When trigonal NbSSe (space group P-3m1, trigonal) is calculated with LDA, the density of states N(E) averaged over approximately E_F ± 0.2 eV is 0.877 states/eV per atom.
We ran optB86b-vdW on calcite-type VBO3 (ferromagnetic) and found that its density of states N(E) averaged over approximately E_F ± 0.2 eV is 0.446 states/eV per atom, its spin polarization near the Fermi level is 100 % and its largest on-site spin moment is 1.917 Bohr magnetons.
When monoclinic TaWMo2 (space group P2/m, monoclinic) (under biaxial strain of +2% in the (001) plane) is calculated with PBE, the density of states N(E) averaged over approximately E_F ± 0.2 eV is 0.436 states/eV per atom, the mean Fermi velocity ⟨v_F⟩ is 6.939 10⁵ m/s and the average of the two in-plane principal stresses (tension taken as positive) is 7.769 GPa.
We ran PBEsol on monoclinic PbSi3C2Ge2 (space group Cm, monoclinic) (biaxially strained by +1% in the (001) plane, cell otherwise fixed) and found that its density of states N(E) averaged over approximately E_F ± 0.2 eV is 0.260 states/eV per atom, its energy relative to the unstrained structure is 1.966 meV per atom and its average of the two in-plane principal stresses (tension taken as positive) is 1.815 GPa.
When trigonal HfMoN2 (space group P-3m1, trigonal) (under biaxial strain of -1% in the (10-10) plane) is calculated with PW91, the density of states N(E) averaged over approximately E_F ± 0.2 eV is 0.291 states/eV per atom.
When monoclinic Fe2CoPdNi4 (space group C2/m, monoclinic) is calculated with PBE, the density of states N(E) averaged over approximately E_F ± 0.2 eV is 0.753 states/eV per atom, the spin polarization near the Fermi level is -59.40 % and the largest on-site spin moment is 2.907 Bohr magnetons.
When PtZnAl (space group F-43m) is calculated with PBEsol, the density of states N(E) averaged over approximately E_F ± 0.2 eV is 0.393 states/eV per atom and the mean Fermi velocity ⟨v_F⟩ is 9.754 10⁵ m/s.
When hexagonal CoPd (space group P-6m2, hexagonal) is calculated with WC, the density of states N(E) averaged over approximately E_F ± 0.2 eV is 1.000 states/eV per atom, the mean Fermi velocity ⟨v_F⟩ is 3.436 10⁵ m/s, the spin polarization near the Fermi level is -73.08 % and the largest on-site spin moment is 1.934 Bohr magnetons. In experiments on CoPd (alloy, Fm-3m), the ordered moment is 2 μB (for Co, neutron diffuse scattering).
We ran r2SCAN on Ag3In (space group P-3m1) (-1.2% biaxial strain in the (0001) plane) and found that its density of states N(E) averaged over approximately E_F ± 0.2 eV is 0.246 states/eV per atom, its energy relative to the unstrained structure is 2.612 meV per atom and its average of the two in-plane principal stresses (tension taken as positive) is -1.833 GPa.
When tetragonal BaNi2P2 (space group I4/mmm, tetragonal) (under biaxial strain of -1% in the (001) plane) is calculated with r2SCAN, the density of states N(E) averaged over approximately E_F ± 0.2 eV is 0.700 states/eV per atom.
We ran PBE on CoSb2 (space group Pnnm) (+2% uniaxial strain along [010], other dimensions held) and found that its density of states N(E) averaged over approximately E_F ± 0.2 eV is 0.317 states/eV per atom.
We ran PBEsol on tetragonal Ni3Cu (space group I4/mmm, tetragonal) (+3% [110] uniaxial strain) and found that its density of states N(E) averaged over approximately E_F ± 0.2 eV is 1.251 states/eV per atom, its mean Fermi velocity ⟨v_F⟩ is 2.144 10⁵ m/s, its spin polarization near the Fermi level is -69.98 % and its largest on-site spin moment is 0.606 Bohr magnetons.
We ran PBEsol on trigonal HfSi2C3 (space group P3m1, trigonal) (same cell size and shape as GeSi2C3) (remark: doubtful) and found that its density of states N(E) averaged over approximately E_F ± 0.2 eV is 0.133 states/eV per atom.
We ran PBE on hexagonal Ba2Ag2CSe (space group P-6m2, hexagonal) (remark: doubtful) and found that its density of states N(E) averaged over approximately E_F ± 0.2 eV is 0.105 states/eV per atom.
When Ti3MoSi3Ge (space group Pm) (-2% biaxial strain in the (001) plane) is calculated with PBEsol, the density of states N(E) averaged over approximately E_F ± 0.2 eV is 0.580 states/eV per atom, the energy relative to the unstrained structure is 6.689 meV per atom and the average of the two in-plane principal stresses (tension taken as positive) is -3.115 GPa.
When monoclinic Fe2GaP (space group P2_1, monoclinic) is calculated with r2SCAN, the density of states N(E) averaged over approximately E_F ± 0.2 eV is 0.551 states/eV per atom, the spin polarization near the Fermi level is -29.07 % and the largest on-site spin moment is 1.735 Bohr magnetons.
We ran PBEsol on monoclinic Mn2Ni4ZnGe (space group C2/m, monoclinic) (+2.4% strain along [001], no Poisson relaxation) and found that its density of states N(E) averaged over approximately E_F ± 0.2 eV is 0.512 states/eV per atom, its spin polarization near the Fermi level is -3.08 %, its largest on-site spin moment is 3.260 Bohr magnetons, its energy relative to the unstrained structure is 4.766 meV per atom and its uniaxial stress σ (positive in tension) is 5.470 GPa.
We ran vdW-DF-cx on hexagonal MoCrTe4 (space group P-6m2, hexagonal) and found that its density of states N(E) averaged over approximately E_F ± 0.2 eV is 0.378 states/eV per atom, its spin polarization near the Fermi level is 77.99 % and its largest on-site spin moment is 2.380 Bohr magnetons.
When IrCuGe2 (space group Pnnm) is calculated with PBEsol, the density of states N(E) averaged over approximately E_F ± 0.2 eV is 0.357 states/eV per atom.
When monoclinic TiMoGeSi3 (space group C2, monoclinic) (under biaxial strain of -2.25% in the (001) plane) is calculated with PBEsol, the density of states N(E) averaged over approximately E_F ± 0.2 eV is 0.400 states/eV per atom, the energy relative to the unstrained structure is 15.41 meV per atom and the average of the two in-plane principal stresses (tension taken as positive) is -8.071 GPa.
We ran PBE on cubic KNaVF6 (space group F-43m, cubic) and found that its density of states N(E) averaged over approximately E_F ± 0.2 eV is 0.829 states/eV per atom, its spin polarization near the Fermi level is 100 % and its largest on-site spin moment is 1.049 Bohr magnetons.
When cubic Mn (space group Fm-3m, cubic) (at p = 2 GPa) is calculated with AM05 (remark: doubtful), the density of states N(E) averaged over approximately E_F ± 0.2 eV is 1.426 states/eV per atom and the mean Fermi velocity ⟨v_F⟩ is 4.165 10⁵ m/s.
When fluorite-type CoSi2 (space group Fm-3m, cubic) (under biaxial strain of +2% in the (001) plane) is calculated with LDA, the density of states N(E) averaged over approximately E_F ± 0.2 eV is 0.339 states/eV per atom, the mean Fermi velocity ⟨v_F⟩ is 7.479 10⁵ m/s, the energy relative to the unstrained structure is 7.828 meV per atom and the average of the two in-plane principal stresses (tension taken as positive) is 4.974 GPa.
We ran vdW-DF-cx on A15 Nb3Ir and found that its density of states N(E) averaged over approximately E_F ± 0.2 eV is 0.672 states/eV per atom.